Computed values

HSE06@PBE predicts that InGa3Al2N6 in Pm (+2% uniaxial strain along [010], other dimensions held) has a theoretical band gap of 2.65 eV.

HSE06@PBE predicts that a 2D slab of MoSSe has a theoretical band gap of 2.11 eV.

PBEsol gives SnGe5N8 in #6 (+5.4% shear, axes [001] and [010]) a theoretical band gap of 1.55 eV.

mBJ gives PbSe2O5 in #14 a theoretical band gap of 3.89 eV.

HSE06 gives ZrCl4 in #13 (+2.4% shear, axes [001] and [010]) a theoretical band gap of 4.84 eV.

PBE0 predicts that GeSi2 in P-3m1 has a theoretical band gap of 1.90 eV.

PBE0 gives Li2ZnOSe in #123 ([100] axis strained uniaxially by +1.2%) a theoretical band gap of 1.87 eV.

HSE06 gives α-CsCl in #221 a theoretical band gap of 6.35 eV. When it is measured, the band gap is 8.3 eV (CsCl type, mostly low-temperature values).

r2SCAN+rVV10 predicts that omega-WB2 has a theoretical band gap of 0.00 eV. When WB2 (P63/mmc) is measured, the band gap is 0 eV (metallic, no gap).

GLLB-SC gives CuPt-ordered Ga2PAs in #160 a theoretical band gap of 2.03 eV. Experiment gives Ga2PAs (alloy, F-43m) a band gap of 2.0 eV (300 K).

HSE06@PBE predicts that In4Te2SeS in #8 (-2.25% equibiaxial strain in (100), other strain components zero) has a theoretical band gap of 0.69 eV.

PBE+D3(BJ) predicts that Ba in #225 has a theoretical band gap of 0.00 eV. In experiments on Ba (Im-3m), the band gap is 0 eV (a metal, no gap).

HSE06 predicts that R8 Si (remark: doubtful: the gap is so narrow that the bands may be crossed or inverted) has a theoretical band gap of 0.11 eV. Experimentally, Si (diamond structure, Fd-3m) has a band gap of 1.12 eV.

HSE06 gives Pb3HfTi2O9 in P4mm a theoretical band gap of 3.08 eV.

PBEsol predicts that Hf3SnO8 in Pmm2 (+2% uniaxial strain along [100], other dimensions held) has a theoretical band gap of 2.33 eV.

r²SCAN gives Al8P3As5 in #8 (Cm site ordering, fraction of unlike pairs = 46%) a theoretical band gap of 1.77 eV.